SCAN predicts that a neutral Re interstitial in MgAcReO6 (P312) (27-atom cell) (remark: doubtful: the moment doesn't fit the electron count, so bands are partly filled on this k-mesh) has a net spin moment of the cell of 1.148 μB and a largest spin moment on one atom of 0.752 μB. In the lab, undoped PbS0.5Se0.5 (alloy, Fm-3m) shows a band gap of 0.33 eV (300 K). HSE06 gives the neutral Pb vacancy (V_Pb) (next to 4 S and 2 Se) in Pb₂SSe (Pmmm) (24-atom cell) a computed widest gap near the Fermi level of 0.963 eV and a computed gap between filled and empty levels of 0.000 eV. PBEsol predicts that a (112̄0)-oriented surface of V₄InGaC₂ (P6̄m2) (5.9 Å film) has a surface energy of 2.72 J/m2. PBEsol gives a (001)-oriented surface of HoAgTe₂ (P4̄2₁m) (9.3 Å film) a work function of 5.09 eV. r2SCAN+SOC predicts that a neutral Ta antisite on the Nb site (Ta_Nb) (next to 4 Nb and 4 Ta) in TaNb₂ (Cmmm) (24-atom cell, Ta-rich) (remark: doubtful: it includes the strain energy of another functional's geometry) has a formation energy of -0.03 eV. PBEsol gives a (110)-oriented surface of Sc₅FeZn₄ (P4/mmm) (9.1 Å film) a surface energy of 1.53 J/m2. r2SCAN gives a (112̄0)-oriented surface of NaYSSe (R3m) (8.0 Å film) an ionization energy of 5.16 eV. N12-SX gives a (100)-oriented surface of Na₂CdTiO₄ (I4̄) (12.7 Å film) an ionization energy of 6.82 eV. HISS gives a (100)-oriented surface of LaPtGe₃ (I4mm) (9.0 Å film) a work function of 3.90 eV. HSE06 predicts that MgY₂F₈ (C2/m) has a volume of 13.0 Å³/atom. HSE06 gives Ga replacing Al (Ga_Al) in MgAu₈Al₂ (P1̄) (1 in 6) a density of states within about 0.4 eV of the Fermi level of 0.207 states/eV per atom. As measured, ZnTe (F-43m) has a volume of 28.22 Å³/atom (diffraction). bond-order (force field) gives ZnTe (P1̄) a volume of 34.6 Å³/atom. r2SCAN gives Cs3Au2I (P4/mmm) a formation energy of -0.87 eV/atom. HISS gives a (100)-oriented surface of Ba₂HgSbBi (Cmc2₁) (4.9 Å film) a computed smallest direct gap of 1.482 eV. HSE06 predicts that a (112̄0)-oriented surface of Ba₂H₃I (P3̄m1) (11.1 Å film) has a surface energy of 0.36 J/m2. Stillinger-Weber (force field) gives Cd₂Hg₈Se₃STe₆ (Pm) a transverse speed of sound in a polycrystal of 1.499 km/s and an elastic Debye temperature of 159.3 K.